Relaxed structures from a DFT study of interstitial Ar in Bi2Se3 (R-3m)

They can include metastable forms and reference structures, such as a clean host or a free molecule. Learned potentials proposed many of the starting structures, and made any amorphous part.

A periodic cell (ArBi38Se57), relaxed in r2SCAN+rVV10:
96
Lattice="-4.1447 9.5717 -9.76 -14.5063 3.5894 0 -4.1447 11.9646 9.76" pbc="T T T"
Bi -12.464 11.975 -8.179
Bi -16.678 12.005 -7.893
Bi -6.288 8.403 -7.808
Bi -8.256 12.036 -7.841
Se -14.481 10.803 -6.406
Se -10.475 10.811 -6.405
Se -12.471 14.291 -6.401
Se -4.165 7.204 -6.3
Se -6.22 10.816 -6.285
Se -8.286 14.333 -6.262
Se -16.661 14.393 -6.349
Bi -12.452 11.958 -4.518
Se -12.44 9.214 -3.602
Se -10.081 13.333 -3.597
Se -14.828 13.356 -3.616
Se -6.229 6.024 -3.485
Se -16.568 9.583 -3.493
Se -12.431 16.754 -3.457
Se -10.349 6.013 -3.449
Se -8.297 9.606 -3.441
Se -4.162 9.553 -3.425
Se -6.193 13.147 -3.413
Se -16.557 16.743 -3.432
Se -8.285 16.773 -3.421
Bi -12.465 4.815 -1.974
Bi -4.132 4.811 -1.969
Bi -16.572 19.135 -1.96
Bi -8.283 4.813 -1.95
Bi -14.513 8.415 -1.923
Bi -10.329 8.407 -1.874
Bi -6.23 8.39 -1.887
Bi -16.549 11.969 -1.901
Bi -8.298 11.968 -1.875
Bi -18.641 15.529 -1.901
Bi -14.467 15.555 -1.892
Bi -10.372 15.562 -1.889
Bi -6.214 15.558 -1.909
Bi -8.285 19.148 -1.896
Bi -12.417 19.157 -1.902
Ar -12.388 12.006 -1.508
Se -10.422 3.617 -0.065
Se -16.599 21.521 -0.065
Se -14.51 3.617 0.006
Se -6.192 3.6 -0.04
Se -2.148 3.597 -0.007
Se -12.441 7.191 -0.006
Se -8.291 7.159 0.025
Se -4.172 7.161 0.01
Se -6.205 10.763 0.026
Se -16.555 14.31 -0.015
Se -8.28 14.38 0.017
Se -18.64 17.957 0.011
Se -14.5 17.963 0.027
Se -10.363 17.978 0.023
Se -12.463 21.535 -0.001
Se -20.709 21.553 0.004
Se -14.651 10.672 0.105
Se -10.145 10.658 0.18
Se -12.411 14.609 0.182
Bi -14.551 6.022 1.904
Bi -10.447 6.017 1.874
Bi -6.122 6.004 1.947
Bi -16.542 9.597 1.927
Bi -12.435 9.592 1.914
Bi -6.238 13.134 1.933
Bi -14.494 13.153 1.908
Bi -10.353 13.154 1.92
Bi -16.585 16.69 1.897
Bi -8.306 16.758 1.925
Bi -18.652 20.258 1.877
Bi -14.524 20.272 1.895
Bi -8.279 9.545 1.982
Bi -4.142 9.541 1.97
Bi -12.432 16.749 1.997
Se -16.583 19.049 3.42
Se -10.391 8.346 3.479
Se -14.477 8.386 3.482
Se -16.536 11.99 3.491
Se -12.415 11.97 3.466
Se -8.275 11.976 3.5
Se -18.656 15.546 3.474
Se -14.527 15.522 3.484
Se -10.317 15.545 3.501
Se -6.207 15.555 3.452
Se -12.476 19.305 3.533
Se -6.084 8.298 3.551
Se -14.509 10.758 6.274
Se -10.348 10.76 6.28
Se -6.217 10.767 6.308
Se -16.611 14.375 6.273
Se -12.436 14.368 6.275
Se -8.277 14.362 6.272
Se -18.713 17.963 6.306
Bi -14.527 13.163 7.786
Bi -10.353 13.165 7.799
Bi -6.243 13.164 7.847

A periodic cell (ArBi38Se57, charge +2), relaxed in r2SCAN+rVV10:
96
Lattice="-4.1447 9.5717 -9.76 -14.5063 3.5894 0 -4.1447 11.9646 9.76" pbc="T T T"
Se -18.589 13.132 -9.736
Bi -8.24 11.968 -7.756
Bi -6.21 8.337 -7.745
Bi -16.543 11.926 -7.742
Bi -12.299 11.953 -7.679
Se -4.11 7.119 -6.282
Se -14.453 10.732 -6.294
Se -16.534 14.338 -6.256
Se -10.309 10.733 -6.199
Se -6.168 10.733 -6.231
Se -12.399 14.368 -6.24
Se -8.263 14.365 -6.236
Se -8.29 9.549 -3.465
Se -4.151 9.586 -3.477
Se -14.496 13.175 -3.478
Se -10.373 13.162 -3.502
Se -6.228 13.155 -3.5
Se -16.575 16.733 -3.508
Se -8.305 16.749 -3.517
Se -12.462 16.768 -3.511
Se -6.125 5.991 -3.446
Se -12.454 9.524 -3.431
Se -16.596 9.733 -3.414
Se -10.196 5.914 -3.33
Bi -8.298 11.965 -1.957
Bi -6.237 15.548 -1.976
Bi -18.657 15.57 -1.953
Bi -10.382 15.566 -1.965
Bi -16.563 19.095 -1.987
Bi -12.45 19.119 -1.954
Bi -8.281 19.115 -1.968
Bi -8.106 4.776 -1.88
Bi -10.332 8.364 -1.879
Bi -6.206 8.404 -1.907
Bi -14.608 8.48 -1.898
Bi -12.408 11.962 -1.949
Bi -16.57 12.081 -1.907
Bi -14.49 15.561 -1.933
Bi -4.091 4.91 -1.797
Bi -12.066 4.621 -1.572
Se -14.512 10.666 -0.074
Se -8.322 14.376 -0.08
Se -18.638 17.968 -0.059
Se -10.404 17.983 -0.056
Se -20.706 21.599 -0.093
Se -16.441 21.582 -0.068
Se -12.425 7.145 0.013
Se -8.255 7.179 0.036
Se -4.137 7.228 0.05
Se -10.354 10.765 -0.008
Se -6.227 10.777 -0.028
Se -12.437 14.346 -0.039
Se -16.584 14.418 0.01
Se -14.518 17.948 -0.006
Se -10.236 3.511 0.055
Se -6.11 3.563 0.067
Se -2.052 3.585 0.096
Se -12.475 21.463 0.121
Bi -6.263 13.149 1.817
Bi -8.358 16.771 1.769
Bi -18.67 20.385 1.758
Bi -6.192 5.996 1.95
Bi -12.419 9.556 1.918
Bi -8.276 9.578 1.922
Bi -4.155 9.582 1.916
Bi -14.528 13.199 1.933
Bi -10.377 13.151 1.89
Bi -12.446 16.724 1.887
Bi -16.616 16.78 1.857
Bi -14.45 20.312 1.929
Bi -14.484 5.98 1.981
Bi -10.337 6.002 1.976
Bi -16.576 9.562 1.981
Se -6.213 15.665 3.21
Se -16.608 19.236 3.32
Se -12.435 11.969 3.435
Se -8.277 12.004 3.438
Se -14.518 15.546 3.442
Se -18.73 15.578 3.376
Se -10.332 15.565 3.404
Se -14.473 8.376 3.493
Se -10.35 8.388 3.481
Se -6.207 8.401 3.481
Se -16.571 12.002 3.467
Se -12.419 19.077 3.505
Ar -17.51 17.54 5.665
Se -5.756 14.625 6.052
Se -14.498 10.723 6.222
Se -10.371 10.795 6.267
Se -6.24 10.808 6.343
Se -16.503 14.35 6.35
Se -12.343 14.354 6.311
Se -8.098 14.573 6.253
Bi -14.475 13.071 7.753
Bi -10.432 13.071 7.932
Bi -6.242 12.971 8.183

A periodic cell (ArBi20Se30, charge +2), relaxed in r2SCAN+rVV10:
51
Lattice="-10.3616 3.5894 0 -4.1447 -4.7858 -9.76 -6.217 -5.9823 9.76" pbc="T T T"
Bi -12.339 -2.362 -7.832
Bi -8.308 -2.448 -7.715
Se -14.475 -3.536 -6.46
Se -6.199 -3.668 -6.253
Se -10.386 -3.565 -6.182
Se -12.37 -0.059 -6.193
Ar -15.512 -5.435 -4.177
Se -7.244 -7.124 -3.675
Se -8.381 -5.052 -3.569
Se -10.32 -1.208 -3.519
Se -6.23 -1.206 -3.503
Se -12.33 -4.89 -3.37
Se -14.514 -1.255 -3.424
Bi -4.144 -2.392 -1.96
Bi -10.349 1.205 -2.039
Bi -18.77 -5.89 -1.932
Bi -12.349 -2.407 -1.947
Bi -8.247 -2.274 -1.865
Bi -10.356 -6.063 -1.83
Bi -14.225 -6.248 -1.624
Bi -6.044 -5.849 -1.582
Se -20.567 -7.13 -0.072
Se -8.316 -0.062 -0.13
Se -12.402 0.003 -0.086
Se -12.402 -7.332 0.049
Se -16.534 -7.182 -0.018
Se -14.478 -3.677 -0.032
Se -10.318 -3.635 -0.019
Se -4.223 0.024 0.001
Se -8.249 -7.22 0.128
Se -6.241 -3.436 0.081
Bi -14.493 -1.244 1.814
Bi -10.364 -1.228 1.843
Bi -2.073 -1.178 1.79
Bi -6.276 -1.151 1.912
Bi -12.368 -4.888 1.972
Bi -16.516 -4.799 1.978
Bi -8.264 -4.777 1.979
Bi -10.256 -8.44 2.076
Se -4.149 -2.403 3.24
Se -12.472 -2.467 3.337
Se -14.441 -5.984 3.533
Se -10.329 -5.989 3.549
Se -6.145 -5.96 3.473
Se -8.327 -2.362 3.49
Se -8.319 -7.256 6.178
Se -14.498 -3.505 6.231
Se -10.273 -3.681 6.313
Se -6.357 -3.66 6.301
Bi -8.314 -4.973 7.817
Bi -12.438 -4.743 7.776

A periodic cell (ArBi20Se30, charge +2), relaxed in HSE06:
51
Lattice="-10.3616 3.5894 0 -4.1447 -4.7858 -9.76 -6.217 -5.9823 9.76" pbc="T T T"
Bi -12.457 -2.347 -7.933
Bi -8.317 -2.284 -7.718
Se -12.365 0.111 -6.475
Se -14.497 -3.563 -6.432
Se -10.441 -3.481 -6.28
Se -6.296 -3.507 -6.248
Ar -6.259 -1.039 -3.869
Se -3.532 -3.642 -3.775
Se -15.04 -2.117 -3.762
Se -12.461 -4.747 -3.534
Se -10.352 -1.131 -3.484
Se -8.431 -4.778 -3.422
Se -16.73 -4.708 -3.366
Bi -12.635 -2.275 -2.152
Bi -10.507 -5.934 -1.956
Bi -18.823 -5.873 -1.9
Bi -14.539 -5.794 -1.943
Bi -10.346 1.295 -1.933
Bi -8.585 -2.445 -1.833
Bi -6.488 -5.958 -1.727
Bi -3.99 -2.156 -1.549
Se -10.503 -3.424 -0.21
Se -16.611 -7.113 -0.073
Se -10.464 -10.693 0.031
Se -6.243 -3.473 0.003
Se -14.485 -3.417 -0.044
Se -12.549 0.137 -0.025
Se -8.308 0.07 -0.039
Se -8.48 -7.134 0.082
Se -12.52 -7.028 0.076
Se -4.204 0.256 0.182
Bi -10.439 -8.261 1.921
Bi -8.354 -4.687 1.919
Bi -16.607 -4.579 1.878
Bi -14.569 -1.064 1.948
Bi -10.345 -1.134 1.914
Bi -12.55 -4.653 1.991
Bi -6.263 -1.081 1.972
Bi -2.142 -1.074 1.976
Se -6.335 -5.869 3.45
Se -10.398 -5.833 3.44
Se -12.461 -2.219 3.445
Se -14.573 -5.715 3.498
Se -8.384 -2.31 3.466
Se -4.217 -2.288 3.496
Se -6.334 -3.533 6.282
Se -14.541 -3.442 6.329
Se -10.419 -3.432 6.343
Se -8.293 -6.973 6.442
Bi -8.356 -4.587 7.93
Bi -12.465 -4.411 7.984

A periodic cell (ArBi20Se30, charge +1, net moment 1 μB), relaxed in HSE06:
51
Lattice="-10.3616 3.5894 0 -4.1447 -4.7858 -9.76 -6.217 -5.9823 9.76" pbc="T T T"
Bi -12.394 -2.489 -8.022
Bi -8.301 -2.382 -7.901
Se -12.398 -0.168 -6.581
Se -14.476 -3.551 -6.431
Se -10.369 -3.557 -6.363
Se -6.194 -3.608 -6.442
Se -16.591 -4.772 -3.585
Se -12.446 -4.773 -3.566
Se -8.311 -4.813 -3.613
Se -10.333 -1.242 -3.583
Se -6.152 -1.256 -3.488
Se -14.536 -1.139 -3.476
Bi -14.558 -5.881 -2.052
Bi -18.651 -5.977 -2.002
Bi -6.254 -6.004 -2.026
Bi -10.342 -5.886 -2.025
Bi -8.275 -2.473 -2.046
Bi -12.463 -2.385 -1.997
Se -1.806 -1.053 -1.914
Bi -9.964 0.91 -1.9
Bi -4.322 -2.505 -1.739
Se -16.558 -7.179 -0.15
Se -14.559 -3.541 -0.171
Se -10.319 -10.666 -0.093
Se -8.306 -7.181 -0.137
Se -10.352 -3.558 -0.125
Se -12.434 -7.035 -0.001
Se -6.256 -3.64 -0.043
Se -12.444 -0.16 0.017
Se -8.106 -0.218 -0.014
Se -4.258 0.033 0.056
Bi -10.379 -8.386 1.775
Bi -16.576 -4.79 1.788
Bi -12.504 -4.678 1.795
Bi -2.058 -1.224 1.804
Bi -8.34 -4.777 1.892
Bi -14.457 -1.199 1.892
Bi -10.343 -1.226 1.916
Bi -6.153 -1.199 1.956
Se -10.517 -5.856 3.261
Se -6.272 -6.025 3.355
Se -14.501 -5.903 3.353
Se -4.004 -2.398 3.418
Se -12.43 -2.346 3.445
Se -8.309 -2.452 3.456
Ar -8.768 -7.491 5.084
Se -10.421 -3.538 6.13
Se -14.475 -3.67 6.235
Se -6.188 -3.532 6.173
Bi -8.303 -4.304 7.747
Bi -12.347 -4.803 7.762

A periodic cell (ArBi20Se30), relaxed in HSE06:
51
Lattice="-10.3616 3.5894 0 -4.1447 -4.7858 -9.76 -6.217 -5.9823 9.76" pbc="T T T"
Bi -12.398 -2.43 -7.889
Bi -8.33 -2.372 -7.9
Se -6.382 -3.667 -6.496
Se -12.265 -0.075 -6.476
Se -10.347 -3.574 -6.333
Se -14.483 -3.55 -6.338
Ar -4.14 -2.393 -4.883
Se -16.584 -4.809 -3.472
Se -12.421 -4.821 -3.48
Se -8.27 -4.79 -3.444
Se -10.386 -1.176 -3.421
Se -14.543 -1.38 -3.306
Se -6.377 -1.123 -3.293
Bi -18.661 -5.98 -1.956
Bi -14.519 -5.983 -1.968
Bi -10.35 -5.963 -1.958
Bi -6.239 -6.029 -1.888
Bi -12.433 -2.459 -1.883
Bi -8.357 -2.38 -1.874
Bi -10.312 1.175 -1.868
Bi -4.157 -2.401 -1.752
Se -16.601 -7.096 -0.059
Se -10.349 -10.72 0.022
Se -8.344 -7.209 0.034
Se -12.401 -7.136 0.036
Se -14.486 -3.583 -0.048
Se -10.374 -3.596 0.041
Se -6.154 -3.56 -0.041
Se -12.46 -0.045 -0.043
Se -4.15 -0.048 -0.03
Se -8.259 -0.084 0.052
Bi -10.343 -8.368 1.744
Bi -16.503 -4.799 1.866
Bi -12.429 -4.722 1.876
Bi -8.26 -4.743 1.881
Bi -6.199 -1.199 1.948
Bi -2.099 -1.25 1.872
Bi -14.51 -1.218 1.951
Bi -10.342 -1.196 1.96
Se -10.318 -5.799 3.299
Se -14.476 -6.004 3.414
Se -6.228 -5.979 3.437
Se -12.439 -2.359 3.472
Se -8.275 -2.372 3.463
Se -4.12 -2.42 3.458
Se -14.513 -3.605 6.325
Se -10.376 -3.63 6.33
Se -6.235 -3.564 6.295
Se -8.115 -7.102 6.487
Bi -12.462 -4.751 7.881
Bi -8.256 -4.735 7.88

A periodic cell (ArBi20Se30, charge +2), relaxed in DD-RSH-CAM:
51
Lattice="-10.3616 3.5894 0 -4.1447 -4.7858 -9.76 -6.217 -5.9823 9.76" pbc="T T T"
Bi -12.462 -2.344 -7.933
Bi -8.317 -2.269 -7.708
Se -12.364 0.108 -6.464
Se -14.495 -3.56 -6.421
Se -10.444 -3.471 -6.269
Se -6.296 -3.505 -6.244
Ar -6.242 -1.041 -3.875
Se -3.534 -3.645 -3.775
Se -15.049 -2.12 -3.767
Se -12.465 -4.746 -3.556
Se -10.354 -1.122 -3.499
Se -8.422 -4.783 -3.435
Se -16.729 -4.695 -3.38
Bi -12.633 -2.266 -2.162
Bi -10.507 -5.923 -1.966
Bi -14.543 -5.791 -1.953
Bi -18.819 -5.875 -1.905
Bi -10.354 1.296 -1.937
Bi -8.586 -2.448 -1.843
Bi -6.488 -5.954 -1.721
Bi -4 -2.158 -1.541
Se -10.502 -3.424 -0.201
Se -16.61 -7.109 -0.07
Se -10.465 -10.693 0.026
Se -6.246 -3.471 0.01
Se -14.484 -3.419 -0.043
Se -12.547 0.135 -0.023
Se -8.311 0.065 -0.041
Se -8.482 -7.137 0.085
Se -12.518 -7.026 0.068
Se -4.203 0.255 0.186
Bi -10.441 -8.268 1.928
Bi -8.351 -4.692 1.926
Bi -16.605 -4.581 1.879
Bi -10.35 -1.128 1.916
Bi -12.549 -4.654 1.997
Bi -14.564 -1.066 1.958
Bi -6.264 -1.081 1.986
Bi -2.135 -1.079 1.983
Se -10.4 -5.833 3.441
Se -6.327 -5.87 3.453
Se -14.573 -5.71 3.512
Se -8.387 -2.311 3.47
Se -4.21 -2.288 3.506
Se -12.457 -2.224 3.455
Se -6.333 -3.534 6.272
Se -14.545 -3.448 6.321
Se -10.416 -3.438 6.335
Se -8.302 -6.986 6.434
Bi -8.357 -4.595 7.922
Bi -12.465 -4.417 7.98

A periodic cell (ArBi20Se30, charge +1, net moment 1 μB), relaxed in DD-RSH-CAM with forces of up to 0.11 eV/Å left:
51
Lattice="-10.3616 3.5894 0 -4.1447 -4.7858 -9.76 -6.217 -5.9823 9.76" pbc="T T T"
Bi -12.394 -2.486 -8.023
Bi -8.299 -2.384 -7.894
Se -12.395 -0.168 -6.57
Se -14.48 -3.552 -6.432
Se -10.37 -3.558 -6.35
Se -6.188 -3.609 -6.436
Se -16.592 -4.774 -3.599
Se -12.439 -4.779 -3.573
Se -8.31 -4.814 -3.629
Se -10.337 -1.246 -3.596
Se -6.157 -1.255 -3.491
Se -14.531 -1.136 -3.469
Bi -14.557 -5.885 -2.061
Bi -8.281 -2.478 -2.051
Bi -18.651 -5.976 -2.007
Bi -6.258 -6.003 -2.033
Bi -10.335 -5.889 -2.027
Bi -12.456 -2.387 -2.003
Se -1.829 -1.064 -1.893
Bi -9.974 0.913 -1.91
Bi -4.323 -2.496 -1.74
Se -16.553 -7.177 -0.152
Se -14.559 -3.543 -0.17
Se -10.311 -10.658 -0.087
Se -8.303 -7.173 -0.131
Se -10.35 -3.56 -0.126
Se -12.43 -7.036 -0.002
Se -6.267 -3.65 -0.039
Se -12.443 -0.163 0.014
Se -8.109 -0.218 -0.016
Se -4.26 0.038 0.059
Bi -10.372 -8.385 1.781
Bi -16.578 -4.795 1.789
Bi -12.495 -4.673 1.793
Bi -2.062 -1.22 1.802
Bi -8.342 -4.77 1.892
Bi -14.465 -1.195 1.897
Bi -10.347 -1.232 1.918
Bi -6.151 -1.207 1.966
Se -10.517 -5.854 3.275
Se -6.272 -6.025 3.361
Se -14.495 -5.899 3.355
Se -4.004 -2.397 3.433
Se -8.308 -2.445 3.474
Se -12.435 -2.348 3.457
Ar -8.757 -7.486 5.083
Se -10.422 -3.54 6.108
Se -14.474 -3.666 6.223
Se -6.184 -3.533 6.157
Bi -8.306 -4.312 7.739
Bi -12.345 -4.801 7.755

A periodic cell (ArBi20Se30), relaxed in DD-RSH-CAM:
51
Lattice="-10.3616 3.5894 0 -4.1447 -4.7858 -9.76 -6.217 -5.9823 9.76" pbc="T T T"
Bi -12.398 -2.431 -7.885
Bi -8.332 -2.37 -7.896
Se -6.384 -3.668 -6.486
Se -12.261 -0.075 -6.465
Se -10.346 -3.572 -6.317
Se -14.483 -3.549 -6.321
Ar -4.14 -2.394 -4.883
Se -16.585 -4.81 -3.488
Se -12.421 -4.821 -3.496
Se -8.269 -4.79 -3.46
Se -10.386 -1.179 -3.437
Se -14.542 -1.382 -3.316
Se -6.381 -1.123 -3.304
Bi -18.661 -5.98 -1.962
Bi -14.519 -5.983 -1.974
Bi -10.349 -5.963 -1.963
Bi -6.241 -6.029 -1.892
Bi -12.43 -2.459 -1.887
Bi -8.358 -2.383 -1.878
Bi -10.31 1.173 -1.872
Bi -4.157 -2.4 -1.755
Se -16.601 -7.095 -0.059
Se -10.349 -10.725 0.02
Se -8.342 -7.208 0.033
Se -12.403 -7.134 0.035
Se -14.486 -3.582 -0.05
Se -10.375 -3.598 0.043
Se -6.157 -3.562 -0.04
Se -12.458 -0.046 -0.043
Se -4.149 -0.043 -0.027
Se -8.258 -0.085 0.052
Bi -10.344 -8.369 1.747
Bi -16.501 -4.796 1.87
Bi -12.432 -4.722 1.88
Bi -8.258 -4.743 1.886
Bi -2.098 -1.252 1.876
Bi -14.51 -1.217 1.956
Bi -10.342 -1.196 1.966
Bi -6.198 -1.199 1.954
Se -10.319 -5.798 3.31
Se -14.476 -6.002 3.43
Se -6.23 -5.979 3.454
Se -12.439 -2.359 3.488
Se -8.274 -2.37 3.479
Se -4.12 -2.419 3.474
Se -14.513 -3.607 6.309
Se -10.377 -3.631 6.314
Se -6.235 -3.565 6.279
Se -8.114 -7.102 6.478
Bi -12.462 -4.749 7.878
Bi -8.257 -4.733 7.877
